Simulation summary

With r2SCAN meta-GGA, we obtain for the (110) facet of c-boron phosphide (t_film = 8.0 Å) an ionisation energy of 5.9 eV.
Calculations on a two-dimensional crystal of arsenic(III) oxide (space group P2₁/c) (1L nanosheet) with HSE06@PBE yield an ionisation energy of 7.0 eV.
With DFT (PBEsol), we obtain for the (100) facet of ordered InTe₀.₅S₀.₅ (space group Pmn2₁) (t_film = 6.3 Å) an ionisation energy of 5.0 eV.
Calculations on a two-dimensional crystal of 3R-tungsten disulphide (3L) with r2SCAN+rVV10 (remark: doubtful) yield an ionisation energy of 5.3 eV. Experiment gives WS2 (R3m) an ionisation energy of 5.74 eV (film, 1 layer).
Calculations on the (110) facet of chalcopyrite magnesium silicon arsenide (t_film = 10.5 Å) with DFT (PBE) yield an ionisation energy of 5.2 eV.
Calculations on the (100) surface of TiO2-II (space group Pbcn) (9.0 Å film) with DFT (PBE) yield an ionisation energy of 7.8 eV. As measured, TiO2 (phase not stated) has an ionisation energy of 7.3 eV.
Calculations on the (010) facet of dicopper tin trisulfide (space group Cc) (t_film = 5.7 Å) with HSE06 hybrid DFT yield an ionisation energy of 5.6 eV. As measured, Cu2SnS3 (Cc) has an ionisation energy of 5.18 eV (powder, photoemission yield spectroscopy).
With optB88-vdW, we obtain for a sheet of 3R-MoSSe (space group R3m) (1 layer) (remark: doubtful) an ionisation energy of 5.6 eV.
With r2SCAN+rVV10, we obtain for a two-dimensional crystal of 2H-molybdenum ditelluride (space group P6₃/mmc) (2L) an ionisation energy of 5.0 eV. In the lab, MoTe2 (P63/mmc) shows an ionisation energy of 4.9 eV ((0001) face, photoemission).
Calculations on the (001) surface of high-temperature clinoenstatite (MgSiO3) (space group C2/c) (7.4 Å film) with DFT-LDA yield an ionisation energy of 6.2 eV.
With AM05, we obtain for the (100) facet of ordered Hf₀.₅Ti₀.₅O₂ (space group P-42₁m) (t_film = 4.7 Å) an ionisation energy of 7.6 eV.
Calculations on the (010) facet of ordered In₀.₇₅Al₀.₂₅P (space group Cm) (t_film = 10.3 Å) with DFT (PBE) yield an ionisation energy of 5.3 eV.
With rSCAN, we obtain for the (110) surface of RbNaHI (space group P4mm) (12.3 Å film) an ionisation energy of 4.9 eV.
With PBE+D3, we obtain for a two-dimensional crystal of BiSbTe₃ (space group R3m) (2L) (remark: doubtful) an ionisation energy of 4.7 eV.
With DFT (PBE), we obtain for the (110) surface of zinc-blende CdSe (space group F-43m) (12.9 Å film) an ionisation energy of 5.6 eV. In experiments on CdSe (wurtzite, P63mc), the ionisation energy is 6.62 eV ((110) face, photothreshold).
With r2SCAN+rVV10, we obtain for a two-dimensional crystal of tin(II) sulfide an ionisation energy of 4.7 eV.